Simulation summary

With vdW-DF, we obtain for a sheet of BiNbC2 (R3m) (1 layer) (remark: doubtful) an ionization energy of 5.75 eV.

Calculations on the ordered Sn0.5Ge0.5(11-20) surface (P3m1) (6.5 Å film, hydrogen-capped) with GGA-PBEsol yield an ionization energy of 4.63 eV.

Calculations on a freestanding sheet of WS2 (P63/mmc) (1 layer) with rev-vdW-DF2 yield an ionization energy of 5.91 eV. When WS2 (R3m) is measured, the ionisation energy is 5.74 eV (film, 1 layer).

With vdW-DF2, we obtain for a freestanding sheet of SiP2 (Pbam) (1 layer) an ionization energy of 5.53 eV.

Calculations on the (10-10) surface of AgLiCl2 (R-3m) (7.5 Å film) with GGA-PBE yield an ionization energy of 6.32 eV.

Calculations on the ordered Ga0.5Al0.5N(11-20) surface (P3m1) (9.5 Å film) with r2SCAN+rVV10 yield an ionization energy of 6.07 eV.

Calculations on the polar orthorhombic HfO2(100) surface (Pca21) (5.2 Å film) with GGA-PBEsol yield an ionization energy of 7.39 eV.

With GGA-PBEsol, we obtain for the (11-20) surface of SrCdZnAs2 (P3m1) (4.3 Å film) an ionization energy of 4.34 eV.

Calculations on the SiGe2N4(010) surface (P21/m) (6.0 Å film) with GGA-PBEsol yield an ionization energy of 6.23 eV.

With HSE06@PBE, we obtain for a freestanding sheet of orthorhombic SnSe (Pnma) (4 layers) an ionization energy of 4.61 eV. As measured, SnSe (orthorhombic (GeS-type, Pnma)) has an ionisation energy of 4.92 eV ((100) face, XPS secondary cut-off).

With GGA-PBEsol, we obtain for the ordered Zr0.5Ti0.5O2(100) surface (Pmma) (9.7 Å film) an ionization energy of 6.45 eV.

With HSE06@PBE, we obtain for the α-quartz GeO2(0001) surface (P3221) (7.7 Å film) an ionization energy of 9.63 eV.

With PBEsol+D3(BJ), we obtain for the AuAgTe(100) surface (Cmcm) (6.6 Å film) an ionization energy of 4.85 eV.

Calculations on the BiAs(11-20) surface (R3m) (4.2 Å film) with GGA-PBE yield an ionization energy of 4.23 eV.

Calculations on the TiO2(10-11) surface (P3121) (7.8 Å film) with r²SCAN yield an ionization energy of 8.25 eV. Experimentally, TiO2 (phase not stated) has an ionisation energy of 7.3 eV.

With optB88-vdW, we obtain for the Ga2InAs3(11-20) surface (P3m1) (4.1 Å film) an ionization energy of 5.23 eV.

Calculations on the ordered Hf0.25Zr0.75O2(001) surface (Immm) (10.4 Å film) with GGA-PBE yield an ionization energy of 6.85 eV.

Calculations on the CaCdAsCl(11-20) surface (P-6m2) (4.7 Å film) with GGA-PBE yield an ionization energy of 4.74 eV.

Calculations on the (11-20) surface of In4GaAs5 (R3m) (8.5 Å film) with PBE+D4 yield an ionization energy of 4.80 eV.

Calculations on the ordered NaBr0.5Cl0.5(110) surface (P4/mmm) (11.5 Å film) with GGA-PBEsol yield an ionization energy of 6.57 eV.

Calculations on the (11-20) surface of ScInN2 (P3m1) (3.5 Å film) with DFT-LDA yield an ionization energy of 4.59 eV.

Calculations on a freestanding sheet of InSe (R3m) (1 layer) with r²SCAN yield an ionization energy of 6.31 eV.

With DFT-LDA, we obtain for the (110) surface of CsCl-type CsI (Pm-3m) (9.6 Å film) an ionization energy of 5.07 eV. When CsI (Pm-3m) is measured, the ionisation energy is 6.45 eV (photoelectric threshold).

With DFT-LDA, we obtain for a freestanding sheet of PtSnS4 an ionization energy of 6.19 eV.